Within GGA-PBE, TaVGe₂Si₂ in Cm, no. 8 is found to have a density of states at the Fermi level of 0.350 states/eV per atom. AuAgHg2 in Pmm2 was studied in optB88-vdW, where its density of states at the Fermi level equals 0.334 states/eV per atom and its mean Fermi velocity equals 11.26 10⁵ m/s. Within PBE+D3(BJ), SnSeTe in P3m1 (at 2 GPa) is found to have a density of states at the Fermi level of 0.494 states/eV per atom and a mean Fermi velocity of 7.693 10⁵ m/s. Within LDA, Ti2Se2STe in P3m1 (at 4 GPa) is found to have a density of states at the Fermi level of 0.652 states/eV per atom. RuWO₅ in Amm2, no. 38 ((100) in-plane biaxial strain of +1.5%) was studied in LDA, where its density of states at the Fermi level equals 0.232 states/eV per atom. HfPtTe₄ in P2/m, no. 10 was studied in LDA, where its density of states at the Fermi level equals 0.385 states/eV per atom. Within GGA-PBE, ordered W₀.₅Mo₀.₅O₂ in Cmmm, no. 65 is found to have a density of states at the Fermi level of 0.301 states/eV per atom. PdNi3Ge4 in Pm was studied in LDA, where its density of states at the Fermi level equals 0.276 states/eV per atom. Ta₂NbN₃ in P6̄2m, no. 189 (external pressure of 2 GPa) was studied in r²SCAN, where its density of states at the Fermi level equals 0.102 states/eV per atom. Within RPBE, SiTi in Fm3̄m, no. 225 is found to have a density of states at the Fermi level of 0.276 states/eV per atom and a mean Fermi velocity of 3.248 10⁵ m/s. Within GGA-PBEsol, ScTiN2 in P4/mmm is found to have a density of states at the Fermi level of 0.282 states/eV per atom, a mean Fermi velocity of 6.626 10⁵ m/s, a shear modulus (Hill average) of 191.1 GPa, a Young's modulus (Hill average) of 458.3 GPa, an elastic constant C11 of 497.4 GPa and an elastic constant C12 of 145.3 GPa. PbIn₉ in C2, no. 5 was studied in PBE+D3, where its density of states at the Fermi level equals 0.431 states/eV per atom. FeCo₃ in Pm3̄m, no. 221 was studied in GGA-PBEsol, where its density of states at the Fermi level equals 1.072 states/eV per atom, its mean Fermi velocity equals 2.997 10⁵ m/s, its spin polarisation near the Fermi level equals -61.05 % and its largest spin moment on one atom equals 2.484 μB. SbAuNAs in R3m (at 3 GPa) was studied in GGA-PBEsol, where its density of states at the Fermi level equals 0.321 states/eV per atom and its mean Fermi velocity equals 4.943 10⁵ m/s. Within GGA-PBE, Ti2CN in P4/mmm is found to have a density of states at the Fermi level of 0.326 states/eV per atom and a mean Fermi velocity of 5.893 10⁵ m/s. TlBPAs in R3m, no. 160 was studied in PBE+D3, where its density of states at the Fermi level equals 0.148 states/eV per atom. Within LDA, YNbC₂ in R3̄m, no. 166 is found to have a density of states at the Fermi level of 0.173 states/eV per atom and a mean Fermi velocity of 5.228 10⁵ m/s. CdCu₃O₄ in Pm, no. 6 (external pressure of 5 GPa) was studied in r²SCAN+SOC, where its density of states at the Fermi level equals 0.525 states/eV per atom. Within GGA-PBEsol, Fe4Se3Te in Pmm2 is found to have a density of states at the Fermi level of 0.999 states/eV per atom and a largest spin moment on one atom of 1.867 μB. Within LDA, MnPdPtNi in Pmmm, no. 47 is found to have a density of states at the Fermi level of 1.011 states/eV per atom, a mean Fermi velocity of 3.033 10⁵ m/s, a spin polarisation near the Fermi level of -4.19 % and a largest spin moment on one atom of 3.478 μB. MgCuSe₂ in P3m1, no. 156 (under +3% shear between [112̄0] and [0001]) was studied in PW91, where its density of states at the Fermi level equals 0.606 states/eV per atom and its mean Fermi velocity equals 3.216 10⁵ m/s. rock-salt HfN in Fm-3m was studied in GGA-PBEsol, where its density of states at the Fermi level equals 0.303 states/eV per atom, its mean Fermi velocity equals 11.03 10⁵ m/s, its shear modulus (Hill average) equals 168.6 GPa, its Young's modulus (Hill average) equals 422.6 GPa, its elastic constant C12 equals 109.7 GPa and its elastic constant C44 equals 123.9 GPa. Experimentally, it has a shear modulus of 141 GPa (isotropic average), a Young's modulus of 420 GPa (ceramic, 298 K, stoichiometric, porosity unknown), a C12 of 119 GPa (295 K, neutron scattering) and a C44 of 150 GPa (295 K, neutron scattering). NbCo₂ in P3̄m1, no. 164 was studied in GGA-PBE, where its density of states at the Fermi level equals 1.137 states/eV per atom, its mean Fermi velocity equals 2.979 10⁵ m/s, its spin polarisation near the Fermi level equals -55.82 % and its largest spin moment on one atom equals 1.508 μB. Within GGA-PBEsol, Pd₂AuAg in C2/m, no. 12 (external pressure of 15 GPa) is found to have a density of states at the Fermi level of 0.537 states/eV per atom and a mean Fermi velocity of 5.630 10⁵ m/s. Within r²SCAN+rVV10, Pd4SiGe3 in R3 is found to have a density of states at the Fermi level of 0.322 states/eV per atom. Within GGA-PBEsol, Ba2CuS3 in P-6 (on the lattice of Ba2CuSe3) is found to have a density of states at the Fermi level of 0.511 states/eV per atom, a spin polarisation near the Fermi level of -76.23 % and a largest spin moment on one atom of 0.328 μB. Bi2SbSe3 in P-3m1 was studied in LDA (remark: doubtful), where its density of states at the Fermi level equals 0.480 states/eV per atom. Within GGA-PBE, CaFeO₂ in P4/mmm, no. 123 is found to have a density of states at the Fermi level of 0.490 states/eV per atom, a mean Fermi velocity of 3.363 10⁵ m/s, a spin polarisation near the Fermi level of -66.53 % and a largest spin moment on one atom of 2.646 μB. Within r²SCAN, L12 MnNi3 in Pm-3m (-0.5% biaxial strain in the (111) plane) is found to have a density of states at the Fermi level of 0.418 states/eV per atom, a mean Fermi velocity of 4.632 10⁵ m/s, a spin polarisation near the Fermi level of -22.01 % and a largest spin moment on one atom of 3.450 μB. In the lab, unstrained MnNi3 (Pm-3m) shows an ordered moment of 3.2 μB (for Mn, ordered alloy). Pr2NiTiO6 in Fm-3m (at 12 GPa) was studied in r²SCAN, where its density of states at the Fermi level equals 1.794 states/eV per atom, its spin polarisation near the Fermi level equals 100 % and its largest spin moment on one atom equals 2.037 μB. Within r²SCAN, WNbMo₂ in Fm3̄m, no. 225 (remark: doubtful) is found to have a density of states at the Fermi level of 0.451 states/eV per atom and a mean Fermi velocity of 7.364 10⁵ m/s. Within LAK, HfTa₃N₄ in P4/mmm, no. 123 is found to have a density of states at the Fermi level of 0.386 states/eV per atom.